## tetragonal Na3RhSn4 (space group No. 123)
r2SCAN+rVV10 results
calculated density: 6.02 g/cm3
atomisation energy per atom: 3.08 eV per atom
total DOS at the Fermi energy: 0.403 per eV per atom

## NaTa(BO3)2 (space group R-3)
HSE06 hybrid DFT results
theoretical electronic band gap: 5.7 eV

## orthorhombic SiN (silicon mononitride) (space group No. 58)
r2SCAN meta-GGA results
calculated density: 2.80 g/cm3
atomisation energy per atom: 5.71 eV per atom
expt.: SiN (phase not stated): density = 3.17 g/cm³ (silicocyanogen, (Si2N2)x)

## trigonal K2Ag3BH4 (space group No. 147)
r2SCAN+rVV10 results
lowest of the three principal plasma energies: 0.07 eV
solar absorption efficiency of a flat surface: 33 %
−ε1/ε2 at 633 nm: 0.56
reflectivity at 633 nm: 71 %
T_vis (daylight, 10 nm thick film): 79 %
polarised reflectance contrast ΔR at 633 nm: 60 points

## cubic V6FeIr (space group No. 200)
r2SCAN meta-GGA results
E_form: -0.3 eV per atom

## joséite-B (Bi4Te2S)
r2SCAN+rVV10 results
hyperbolic bandwidth: 0.00 eV
C* (CIE L*C*h): 5
CIELAB L*: 81
a* value: -2
b* color value (+ yellow, − blue): -5
solar absorption efficiency of a flat surface: 45 %

## cubic Cs3TlF6 (space group No. 225)
r2SCAN meta-GGA results
remark: without LO-TO splitting
highest-frequency Γ mode without LO–TO splitting: 478 cm^-1

## cubic RuH3 (space group No. 221)
r2SCAN meta-GGA results
E_form: 0.3 eV per atom

## tetragonal BaAl2Si2 (space group No. 139)
r2SCAN meta-GGA results
hyperbolic bandwidth: 0.00 eV
C* (CIE L*C*h): 5
CIELAB L*: 74
a* value: 0.00
b* color value (+ yellow, − blue): -5
lowest of the three principal plasma energies: 2.72 eV

## tetragonal KAuPo2 (space group No. 127)
HSE06 hybrid DFT results
bandgap calculated with the HSE06 hybrid functional: 0.74 eV

## monoclinic ordered GeI0.5Cl1.5 (space group No. 8)
r2SCAN+rVV10 results
energy relative to competing phases: 44 meV atom⁻¹

## rhombohedral AuScS2 (space group No. 166)
r2SCAN+rVV10 results
calculated density: 5.69 g/cm3

## tetragonal LiTi2In3 (space group No. 123)
r2SCAN meta-GGA results
E_form: -0.3 eV per atom

## tetragonal KLiTe (space group No. 129)
HSE06 hybrid DFT results
theoretical direct band gap: 3.28 eV
calculated density: 3.21 g/cm3
energy relative to competing phases: -49 meV atom⁻¹

## CrSe (space group P42/mmc)
r2SCAN+rVV10 results
DOS effective mass of electrons mde: 1.04 m₀
effective electron mass mn* in the direction of lowest mass: 0.42 m₀
m*e along the heaviest axis: 0.79 m₀
splitting between the lowest and next conduction bands at the conduction band minimum: 1.50 eV
density of states effective mass of holes mdh: 1.02 m₀
hole effective mass in the lightest direction: 0.63 m₀

## orthorhombic RbGa3Ge3Te2 (space group No. 38)
r2SCAN meta-GGA results
calculated density: 5.04 g/cm3
energy relative to competing phases: 97 meV atom⁻¹
atomisation energy per atom: 3.12 eV per atom
total DOS at the Fermi energy: 0.33 per eV per atom

## CaAsO2Cl (space group P21/m)
r2SCAN meta-GGA results
E_form: -2.2 eV per atom

## CsAsO3 (space group Cmc21)
r2SCAN meta-GGA results
high-frequency relative permittivity: 2.48
min. optical phonon freq. (Γ point): -35 cm^-1
maximum phonon frequency ω_max at Γ (with NAC): 980 cm^-1

## cubic Ba4Ag3Si20 (space group No. 223)
r2SCAN meta-GGA results
calculated density: 4.11 g/cm3
energy relative to competing phases: 12 meV atom⁻¹
atomisation energy per atom: 4.30 eV per atom
total DOS at the Fermi energy: 0.37 per eV per atom

## monoclinic K2WO4 (potassium tungstate) (space group No. 12)
r2SCAN meta-GGA results
atomic volume: 18 A^3/atom
expt.: volume = 18.36 Å³/atom (diffraction)

## orthorhombic HfTiH3 (space group No. 67)
DFT (PBEsol) results
theoretical electronic band gap: 0.0 eV

## monoclinic ThSe2Cl2 (space group No. 12)
r2SCAN+rVV10 results
electron effective mass m*: 0.47 m₀

## monoclinic SnIr2Se2S (space group No. 6)
r2SCAN+rVV10 results
E_form: -0.5 eV per atom

## orthorhombic NaLi2Ni2N2 (space group No. 65)
r2SCAN+rVV10 results
calculated density: 3.46 g/cm3
energy relative to competing phases: 20 meV atom⁻¹
atomisation energy per atom: 3.70 eV per atom
total DOS at the Fermi energy: 0.30 per eV per atom

## cubic Pd4Cu3Zn (space group No. 229)
phonons alone in r2SCAN, at 300 K results
r2SCAN electron mean free path at 300 K: 55.9 nm

## monoclinic BaN2 (barium pernitride) (space group No. 15)
r2SCAN meta-GGA results
atomic volume: 18 A^3/atom
expt.: volume = 18.39 Å³/atom (295 K, diffraction)

## orthorhombic Ba2HOBr (space group No. 67)
r2SCAN+rVV10 results
atomic volume: 26 A^3/atom

## rhombohedral LiNbF6 (lithium hexafluoroniobate) (space group No. 148)
r2SCAN meta-GGA results
magnetic moment per atom: 0.0 Bohr magnetons per atom

## tetragonal BeGeP2 (space group No. 115), carriers: holes, per-atom: 0.1
r2SCAN meta-GGA results
r2SCAN superconducting transition temperature at a doping of 0.1 holes per atom: 1.7 K
Tc (anisotropic, r2SCAN, 0.1 holes/atom): 1.7 K
r2SCAN λep at a hole doping of 0.1 h⁺/atom: 0.42
logarithmic average frequency of the Eliashberg function α²F(ω) from r2SCAN with 0.1 doped holes per atom: 31.0 meV

## orthorhombic Pb3UO6 (space group No. 62)
HSE06 hybrid DFT results
theoretical electronic band gap: 2.8 eV

## Sr2Bi2IBr (space group P4/nmm)
r2SCAN meta-GGA results
lowest of the three principal plasma energies: 0.37 eV
solar absorption efficiency of a flat surface: 40 %
−ε1/ε2 at 633 nm: 0.92
reflectivity at 633 nm: 69 %
T_vis (daylight, 10 nm thick film): 85 %

## Ti2Cu2In (space group P4/mbm)
r2SCAN meta-GGA results
maximum local moment m_max: 0.47 μB
saturation magnetisation μ_0M_s: 0.00 T
magnitude of the spin polarisation of the Fermi-level density of states: 0.0 %
energetic preference for ferromagnetism over the lowest-lying alternative ordering: -7 meV per magnetic atom